DFT results

MgIn2TiO6 in R3 by DFT (r2SCAN) -> lowest optical phonon at the zone centre (negative if imaginary) 136.4 cm⁻¹
CuAgHgSnSe₄ in I4̄ by hybrid DFT (HSE06) -> formation energy -0.36 eV per atom
GaAl₃P₂Sb₂ in R3m, +1.2% shear strain between [11-20] and [1-100] by DFT (r2SCAN) (remark: without LO-TO splitting) -> highest zone-center phonon frequency 435 cm⁻¹
wurtzite MgTe, at 3 GPa by DFT (r2SCAN) -> volume 31.5 Å³ per atom [experiment: MgTe (P63mc) at ambient pressure: volume 32.42 Å³/atom (diffraction)]
Na2MgSiSe4 in I-42m by DFT (r2SCAN) (remark: without LO-TO splitting) -> highest zone-center phonon frequency 420 cm⁻¹
Sr₂Ag in Pnnm, at 4 GPa by hybrid DFT (HSE06) -> lowest optical phonon at the zone centre (negative if imaginary) 15.83 cm⁻¹
Co₂Sn₂Si in P3̄m1 by r²SCAN-L -> density of states within about 0.2 eV of the Fermi level 0.682 states/eV per atom
Zr₄CN₃ in Amm2 by AM05 -> density of states within about 0.2 eV of the Fermi level 0.649 states/eV per atom
LuAlBr₆ in C2 by rVV10 -> shear modulus (Hill average) 8.63 GPa, Young's modulus (Hill average) 22.20 GPa, highest zone-centre vibration of the computed cell 278.6 cm⁻¹, Poisson's ratio (Hill average) 0.286
Tl₂MnCl₅Br in I4mm by DFT-PBEsol -> bulk modulus 20 GPa
Sn₂Se₃ in R3̄m by r²SCAN+rVV10 -> volume 26.0 Å³ per atom
ordered Mg₀.₂₅Zn₀.₇₅O in R3̄m by DFT-PBEsol -> lowest optical phonon at the zone centre (negative if imaginary) 97.47 cm⁻¹, mean lattice thermal conductivity at 300 K 6.269 W/(m K), lattice thermal conductivity across the c axis at 300 K 6.873 W/(m K), lattice thermal conductivity along the c axis at 300 K 5.063 W/(m K), mean lattice thermal conductivity at 300 K with a single isotope of each element 6.360 W/(m K)
MgZrZn in P4/nmm, +3.6% biaxial strain in the (001) plane by DFT (LDA) -> volume 18.8 Å³ per atom
TiCr₃N₄ in Pm3̄m by WC (remark: not the ground state) -> net magnetic moment 0.95 μB per atom
NiPtGeO₆ in Cm by hybrid DFT (HSE06) (remark: doubtful: it includes the strain energy of another functional's geometry) -> energy of mixing from Ni2GeO6 and Pt2GeO6 in the C2/m structure 15.37 meV/atom
Pb₄MgTeSe₄ in I4/m, on the lattice of Pb4CdTeSe4 by DFT (r2SCAN) -> calculated band gap 1.18 eV
KHgBiBr₃Cl₃ in P1 by DFT-PBEsol (remark: doubtful: it relaxed to a cell whose proportions differ from the given one's by over 8%) -> bulk modulus 11 GPa
ε-Fe, +2.25% shear strain between [0001] and [1-100] by vdW-DF2 (remark: without LO-TO splitting) -> highest zone-center phonon frequency 299 cm⁻¹
scheelite-type LuVO₄ in I4₁/a, at 10 GPa by hybrid DFT (HSE06) -> lowest optical phonon at the zone centre (negative if imaginary) 121.7 cm⁻¹
ScAsO₄ in Pbcn by DFT (r2SCAN) -> mean electronic relative permittivity 4.198, long-wavelength refractive index (mean over directions) 2.049
Ca₂In₃GaTe₈ in Pm, +2.4% biaxial strain in the (010) plane by BLYP -> energy relative to the unstrained cell 4.982 meV/atom, mean in-plane stress, positive in tension 0.825 GPa
PH2F3 in Cmcm, at 0.5 GPa by HSE06+D3 -> calculated smallest direct gap 8.507 eV
BaRh₂AsP in I4mm by hybrid DFT (HSE06) -> lowest optical phonon at the zone centre (negative if imaginary) 81.94 cm⁻¹
HfGa₂ in Cmcm by DFT-PBEsol (remark: without LO-TO splitting) -> highest zone-center phonon frequency 228 cm⁻¹
NbPd in Pmma by DFT (r2SCAN) -> volume 16.2 Å³ per atom
LiLuS₂ in I4₁/amd by DFT (LDA) -> volume 18.2 Å³ per atom
Hf₂Te in I4/mmm by AM05 -> calculated band gap 0.00 eV
In₅N₄ in R3̄m, on the lattice of Sc5N4 by rVV10 -> calculated band gap 0.00 eV
Ga₃Al₂N₄P in R3m, -1% biaxial strain in the (10-10) plane by PET-OMAD-S (machine-learned potential) (remark: without LO-TO splitting) -> highest zone-center phonon frequency 752 cm⁻¹
SnGe3S2Se2 in R3m, at 1.5 GPa by PET-OMAD-S (machine-learned potential) (remark: without LO-TO splitting) -> highest zone-center phonon frequency 248 cm⁻¹
Au₃BiSe₄ in I4̄2m by SevenNet-0 (machine-learned potential) (remark: doubtful: it relaxed to a cell whose proportions differ from the given one's by over 8%) -> highest zone-centre vibration of the computed cell 145.6 cm⁻¹
Cu₂ZnSnS₄ in P4̄2m, -2.4% biaxial strain in the (001) plane by DFT (r2SCAN) (remark: without LO-TO splitting) -> highest zone-center phonon frequency 341 cm⁻¹ [experiment: unstrained Cu2ZnSnS4 (I-4): highest zone-centre phonon 352 cm⁻¹ (single crystal, polarised Raman scattering)]